First-principles data

Calculations on a (001)-oriented surface of HfZr2Rh3 (Immm) (14.9 Å thick) with r²SCAN yield a density of states within about 0.2 eV of the Fermi level of 0.475 states/eV per atom. Calculations on Mn3FeB4 (Pm) with MACE-MPA-0 (machine-learned potential) yield a shear modulus (Hill average) of 186.6 GPa, a Young's modulus (Hill average) of 436.1 GPa, a Poisson's ratio (Hill average) of 0.169, a longitudinal speed of sound in a polycrystal of 8.211 km/s, a transverse speed of sound in a polycrystal of 5.184 km/s and an elastic Debye temperature of 853.2 K. With GGA-PBEsol, we obtain for ScIrAu2 (P4/mmm) a density of states within about 0.4 eV of the Fermi level of 0.189 states/eV per atom. Calculations on the (010) surface of PdIn2 (Fddd) (9.8 Å film) with BEEF-vdW yield a work function of 4.26 eV. Calculations on a (11-20)-oriented surface of Co5Cu (P-6m2) (3.7 Å thick) with MACE-MPA-0 (machine-learned potential) yield a surface energy of 2.44 J/m2. With r2SCAN+SOC, we obtain for TaNbAu4 (Cmmm) a density of states within about 0.4 eV of the Fermi level of 0.309 states/eV per atom and an energy of mixing from NbAu2 and TaAu2 in the P6/mmm structure of -3.211 meV/atom. Calculations on Ba2CuP2O8 (C2/m) with HSE06 (remark: not the ground state) yield a net magnetic moment of 0.08 μB/atom. With SevenNet-0 (machine-learned potential), we obtain for KNOF2 (Pnma) (remark: doubtful: it relaxed to a cell whose proportions differ from the given one's by over 8%) a formation energy of -1.38 eV/atom. Calculations on the (100) surface of CoCrAs2 (Pmn21) (5.2 Å film) with PBEsol+DMFT yield a largest lasting moment of a d shell in the paramagnet of 3.845 μB and a largest instantaneous moment of a d shell of 4.012 μB. With rSCAN, we obtain for CrSiTe3 (R-3) a net magnetic moment of 0.60 μB/atom. When it is measured, the saturation moment per atom is 0.572 μB (single crystal, 2 K, SQUID magnetometry). With HSE06, we obtain for a (11-20)-oriented surface of AgCuF6 (R-3) (5.2 Å thick) an electron affinity of 8.69 eV. With HSE06, we obtain for a neutral zinc monovacancy (site 4 of 4) in MgZn7O8 (C2) (cell size N_atoms = 32) a computed widest gap near the Fermi level of 2.044 eV, a computed gap between filled and empty levels of 0.150 eV, a net spin moment of the cell of 2 μB and a largest spin moment on one atom of 0.474 μB.